First-principles data

Calculations on manganese aluminium boride MAB phase with LDA (remark: doubtful: it includes the strain energy of another functional's geometry) yield a formation enthalpy of -0.5 eV per atom.

Calculations on V3C2F [P-4m2] with r2SCAN (remark: doubtful: it includes the strain energy of another functional's geometry) yield a formation enthalpy of -0.7 eV per atom.

With PET-OMat-S (machine-learned potential), we obtain for TaRuCoTi [P4mm] a formation enthalpy of -0.4 eV per atom.

Calculations on In2AlP2Bi [P3m1] with PBE yield a formation enthalpy of -0.1 eV per atom.

Calculations on CNa6Te [P-6m2, #187] with PBEsol yield a formation enthalpy of 0.2 eV per atom.

With PBE, we obtain for MnNbSn2 [P21, #4] (remark: doubtful: it includes the strain energy of another functional's geometry) a formation enthalpy of 0.1 eV per atom.

With PBE, we obtain for MgCr4O8 [F-43m] (remark: doubtful) a formation enthalpy of -2.0 eV per atom.

With PBEsol, we obtain for Ag2La [P6/mmm, #191] a formation enthalpy of -0.3 eV per atom.

With r2SCAN, we obtain for Ag2AuSn [Fm-3m, #225] (remark: doubtful: it includes the strain energy of another functional's geometry) a formation enthalpy of 0.1 eV per atom.

With PBEsol, we obtain for Al2BiLaO6 [P4/nbm, #125] a formation enthalpy of -2.8 eV per atom.

Calculations on Co2NiSi2V [P21/m, #11] with PBE (remark: doubtful: it includes the strain energy of another functional's geometry) yield a formation enthalpy of -0.5 eV per atom.

With PBE, we obtain for AsGa2N [P-4m2, #115] a formation enthalpy of -0.1 eV per atom.

Calculations on CsCl-type CaHg [Pm-3m] with PBE yield a formation enthalpy of -0.6 eV per atom. When CaHg (Pm-3m) is measured, the formation enthalpy is -114 kJ/mol (298 K, Knudsen effusion mass spectrometry).

With MACE-MPA-0 (machine-learned potential), we obtain for O9SnSr3Ta2 [P4/mmm, #123] a formation enthalpy of -2.8 eV per atom.

Calculations on CuInSi [I4mm, #107] with r2SCAN+rVV10 (remark: doubtful: it includes the strain energy of another functional's geometry) yield a formation enthalpy of 0.3 eV per atom.

Calculations on C7Ta6V [Immm, #71] with r2SCAN yield a formation enthalpy of -0.7 eV per atom.

Calculations on BaCoSO [Cmcm] with PBE yield a formation enthalpy of -1.4 eV per atom.

With r2SCAN, we obtain for KAlZr2O6 [Amm2] (started as Amm2) a formation enthalpy of -3.1 eV per atom.

Calculations on ZrTaSi2 [Pmc21] with LAK (remark: doubtful: it includes the strain energy of another functional's geometry) yield a formation enthalpy of -0.6 eV per atom.

With rSCAN, we obtain for NbScSi2 [Amm2, #38] (remark: doubtful: it includes the strain energy of another functional's geometry) a formation enthalpy of -0.4 eV per atom.

With PET-OMAD-S (machine-learned potential), we obtain for Pd2BiSb [P-6m2] a formation enthalpy of -0.4 eV per atom.

Calculations on anti-Ruddlesden-Popper Sr4Sb2O [I4/mmm] with MACE-MPA-0+D3(BJ) (machine-learned potential) yield a formation enthalpy of -1.7 eV per atom.

With SevenNet-l3i5 (machine-learned potential), we obtain for Al3Cu5 [P-6m2, #187] a formation enthalpy of -0.1 eV per atom.

With PBE+D3, we obtain for barium silicide [P6/mmm, #191] a formation enthalpy of -0.4 eV per atom. When BaSi2 (Pnma) is measured, the formation enthalpy is -140 kJ/mol (powder, Knudsen effusion vapour pressures).